First-principles data

Q: What does r2SCAN give for BaGa2GeTe5 (Pm, No. 6)?
A: The density is 4.86 g/cm³ and the cohesive energy is 3.14 eV/atom.

Q: What does r2SCAN+U+rVV10 give for VF2 (P42/mnm)?
A: The volume is 12 Å³/atom.
Experiment gives VF2 (P42/mnm) a volume of 12.44 Å³/atom (diffraction).

Q: What does r2SCAN give for LaSc3InN5 (P-3)?
A: The magnetic moment is 0.0 μB/atom.

Task: estimate the r2SCAN result for Ge3WN6 (Pm).
Answer: magnetic moment 0.0 μB/atom

Q: What does r2SCAN+U give for Ba3IrMn2O9 (R-3m, No. 166)?
A: The volume is 13 Å³/atom.

Task: estimate the r2SCAN+U result for NbO5Ti2 (P-1, No. 2).
Answer: magnetic moment 0.0 μB/atom

Task: estimate the r2SCAN result for PtGaSi (R-3m).
Answer: bulk modulus 143 GPa

Q: What does LDA give for Al6Fe2LiPd3 (P-3m1, No. 164)?
A: The magnetic moment is 0.0 μB/atom.

Q: What does r2SCAN give for MoN5NbZr (Cmc21, No. 36)?
A: The volume is 13 Å³/atom.

Task: estimate the r2SCAN+U result for FeMoO4 (P21212, No. 18).
Answer: largest atomic moment 3.88 μB, magnetisation 0.00 T, size of the spin polarisation at Fermi level 0.00 % and lead of parallel spins over the best other order -95 meV per magnetic atom

Task: estimate the PBEsol result for zinc-blende MnN (F-43m).
Answer: density 6.17 g/cm³, energy above competing phases -91 meV/atom and states at Fermi level 0.31 per eV per atom

Task: estimate the r2SCAN result for Co2Pd5Pt2Sn (Cmmm, No. 65).
Answer: formation energy -0.2 eV/atom

Task: estimate the r2SCAN result for CsCuHfS3 (Cmcm, No. 63).
Answer: density 5.48 g/cm³, energy above competing phases -87 meV/atom and cohesive energy 4.79 eV/atom

Task: estimate the r2SCAN+U result for Ba5Mn3O15Ru2 (R-3m, No. 166).
Answer: largest atomic moment 4.02 μB, magnetisation 0.00 T and lead of parallel spins over the best other order -14.9 meV per magnetic atom

Task: estimate the r2SCAN+U result for NiVF4 (Pmna).
Answer: formation energy -2.3 eV/atom

Q: What does r2SCAN+rVV10 give for CoCr2CuTe6 (Cm, No. 8)?
A: The formation energy is -0.2 eV/atom.

Task: estimate the r2SCAN+rVV10 result for S6SnZr2 (C2/m, No. 12).
Answer: calculated band gap 0.9 eV

Q: What does r2SCAN give for the (310) surface of MnSiO4 (I41md) (remark: may be polar)?
A: The surface energy is 1.4 J/m2.

Task: estimate the r2SCAN+rVV10 result for HfO6Ti2 (P21/c, No. 14).
Answer: magnetic moment 0.0 μB/atom

Task: estimate the r2SCAN result for AlLi2S8V3 (C2/m, No. 12).
Answer: density 3.05 g/cm³, cohesive energy 4.37 eV/atom and states at Fermi level 0.223 per eV per atom

Q: What does HSE06+D3 give for VMoF8 (C2/m)?
A: The largest atomic moment is 1.00 μB, the magnetisation is 0.00 T and the lead of parallel spins over the best other order is -22 meV per magnetic atom.

Q: What does PBEsol give for CMn3Ti5 (P4/mmm, No. 123)?
A: The density is 6.05 g/cm³, the energy above competing phases is 27 meV/atom and the states at Fermi level is 0.75 per eV per atom.

Task: estimate the r2SCAN result for N4Si3 (Imma, No. 74).
Answer: bulk modulus 313 GPa
In experiments on N4Si3 (P63/m), the bulk modulus is 270 GPa (equation of state).

Q: What does r2SCAN+rVV10 give for Cu2F5NO2 (C2/c, No. 15)?
A: The formation energy is -1.3 eV/atom.

Q: What does r2SCAN give for BFO (Pnma, No. 62)?
A: The shear modulus is 16 GPa and the Young's modulus is 39 GPa.

Task: estimate the r2SCAN+rVV10 result for C6Te2F12 (P21/c).
Answer: magnetic moment 0.0 μB/atom

Q: What does r2SCAN give for Ni5Zn (Pmmn)?
A: The shear modulus is 80 GPa and the Young's modulus is 212 GPa.

Q: What does r2SCAN give for CIn4N6OW2 (P31, No. 144)?
A: The formation energy is -0.2 eV/atom.

Q: What does HSE06 give for B6LiNa5O12 (C2, No. 5)?
A: The calculated band gap is 8.4 eV.

Task: estimate the PBEsol result for MgMnSc4 (F-43m, No. 216).
Answer: density 3.44 g/cm³, energy above competing phases 103 meV/atom and states at Fermi level 1.36 per eV per atom

Task: estimate the r2SCAN+U result for O6RuV2 (Pc, No. 7).
Answer: volume 10 Å³/atom

Task: estimate the r2SCAN result for Bi2CsNa2Y (P-4, No. 81).
Answer: volume 39 Å³/atom